Computed values

At the r2SCAN+rVV10 level, Si₄SeS₃ (space group No. 2) shows a shear modulus of 25 GPa and a Young's modulus of 58 GPa.

At the r2SCAN level, Y₂Al₂Ge₃ (space group No. 12) shows an energy of formation of -0.63 eV per atom.

At the r2SCAN+rVV10, from the Fermi surface level, Hg₅O₂F₅ (space group No. 12) shows a mean plasma frequency of 2.95 eV.

According to r2SCAN, the (111) surface of SrTi2O5 (space group Pnma) has a surface energy of 0.94 J/m².

At the r2SCAN+rVV10 level, the (10-1) surface of PbCu2CdTe3S (space group Cm) shows a surface energy of 0.42 J/m².

According to r2SCAN with the gap of HSE06, with independent particles, MgGa2SiN4 (space group I-42m) has a highest principal refractive index at 532 nm of 2.18.

At the r2SCAN level, Mo6Fe7 (space group R-3m) shows a redness a* less yellowness b* of -2.9.

According to r2SCAN, Lu₂Ru₂O₇ (space group No. 227) has a bulk modulus of 216 GPa.

According to r2SCAN, TiVB₄(101̄2) (space group No. 191) has a work function of 4.52 eV.

At the Boltzmann equation in the hybrid HSE06 level, MnSb₂O₆ (space group No. 162) shows a share of the lattice thermal conductivity that is tunnelling between modes at 300 K by the Boltzmann equation in HSE06 of 2.00 % and a mean width of the phonons, as a share of their frequency, in HSE06 at 300 K of 1.4 %.

According to r2SCAN with the gap of HSE06, with independent particles, tetragonal SrHfO₃ (space group No. 140) has a film's extinction coefficient k at 532 nm of 0.00 and a film's refractive index n at 532 nm of 1.99.

According to HSE06, Cs₂Mg₃Te₄ (space group No. 72) (temperature: 300) has a lattice thermal conductivity along c at 300 K by the Boltzmann equation in HSE06 of 0.34 W/(m K).

According to r2SCAN, antifluorite Mg₂Ge has an electronic permittivity by r2SCAN of 13.03. Experiment gives it an electronic permittivity of 13.9.

According to phonons at Γ and the response to a field (r2SCAN+rVV10), GaAlAsP (space group No. 160) has a static permittivity, as AMSET was given it of 11.0 and a polar phonon's effective energy of 47 meV.

At the r2SCAN+rVV10 level, LiY3Te4 (space group R-3m) shows an energy of formation of -1.54 eV per atom.

According to HSE06+D3, BiSbTe₃ (space group No. 160) has a volume of 31.4 Å³ per atom.

At the r2SCAN0 level, DyAlO₃ (space group No. 62) (remark: without LO-TO splitting) shows a top optical phonon of 769 cm⁻¹.

At the HSE06 level, LaN₂ (space group No. 2) shows a volume of 14.6 Å³ per atom.

According to r2SCAN+rVV10, with independent particles, Li₂Nb₅C₃ (space group No. 166) has a film's extinction coefficient k at 193 nm of 1.82 and a film's refractive index n at 193 nm of 1.81.

At the ensemble Monte Carlo (on r2SCAN's valleys corrected by HSE06) level, scheelite SrWO₄ shows a fall of the electrons' velocity between the field of its maximum and twice that field of 0.00 %, a maximum drift velocity of electrons of 0.44 10⁷ cm/s, a field at which electrons reach 90% of their maximum velocity of 2500 kV/cm, an electron mobility along the field by Monte Carlo of 3 cm²/(V s), a mean energy of electrons at 300 kV/cm of 0.046 eV and a mean velocity of electrons over their first 50 nm at 300 kV/cm of 0.09 10⁷ cm/s.

According to r2SCAN, MgHg4Te5 (space group I-4m2) (temperature: 100) (remark: without scattering by electrons) has a lattice thermal conductivity in its best direction at 100 K by the Boltzmann equation in r2SCAN of 3.17 W/(m K), a mean lattice thermal conductivity with one isotope of each element at 100 K by the Boltzmann equation in r2SCAN of 2.85 W/(m K), a lattice thermal conductivity along a at 100 K by the Boltzmann equation in r2SCAN of 3.17 W/(m K), a lattice thermal conductivity along b at 100 K by the Boltzmann equation in r2SCAN of 3.17 W/(m K) and a lattice thermal conductivity along c at 100 K by the Boltzmann equation in r2SCAN of 2.05 W/(m K).

According to r2SCAN, with HSE06's ε∞, Sr₃Fe₂O₅ (space group No. 71) has a highest vibration at Γ, with the longitudinal shift of 659 cm⁻¹ and a static birefringence of 0.183.

According to DD-RSH-CAM with spin-orbit coupling, Ag2HgSiS4 (space group I-42m) has a theoretical band gap of 1.92 eV.

At the r2SCAN level, Hg₃BeSe₄ (space group No. 121) shows a volume of 25.8 Å³ per atom.

According to perturbation theory (r2SCAN), Zn₂TeSe (space group No. 115) has an electronic permittivity, as AMSET was given it of 7.2.

According to r2SCAN+rVV10, La₂SeS₂(011̄3) (space group No. 164) has a surface energy of 0.75 J/m².

According to vdW-DF-cx, Ca₂LaIr (space group No. 63) has a density of 5.71 g/cm³, an energy above competing phases of 13 meV/atom and a states at Fermi level of 0.50 per eV per atom.

According to r2SCAN, ThAuSi (space group No. 187) has a volume of 22.3 Å³ per atom. In experiments on it, the volume is 21.81 Å³/atom (diffraction).

According to r2SCAN, half-Heusler YNiSb has an electronic permittivity by r2SCAN of 16.70.

At the r2SCAN level, Hg₅TeSe₄ (space group No. 82) shows a bulk modulus of 47 GPa.

At the Boltzmann equation in the hybrid HSE06, with Zr's mass set to 178.5 level, Sr4ZrO6 (space group R-3c) (temperature: 300, mass of: Zr, mass: 178.5) shows a mean lattice thermal conductivity at 300 K by the Boltzmann equation in HSE06, with one element's mass changed of 2.48 W/(m K), a lattice thermal conductivity in its best direction at 300 K by the Boltzmann equation in HSE06, with one element's mass changed of 3.23 W/(m K), a lattice thermal conductivity in its worst direction at 300 K by the Boltzmann equation in HSE06, with one element's mass changed of 2.11 W/(m K), a ratio of the best direction's lattice thermal conductivity to the worst's at 300 K by the Boltzmann equation in HSE06, with one element's mass changed of 1.53, a mean lattice thermal conductivity with one isotope of each element at 300 K by the Boltzmann equation in HSE06, with one element's mass changed of 2.49 W/(m K) and a mean width of the phonons, as a share of their frequency, at 300 K by the Boltzmann equation in HSE06, with one element's mass changed of 3.40 %.

According to r2SCAN, AgIn(SeO₄)₂ (space group No. 12) (remark: without LO-TO splitting) has a top optical phonon of 952 cm⁻¹.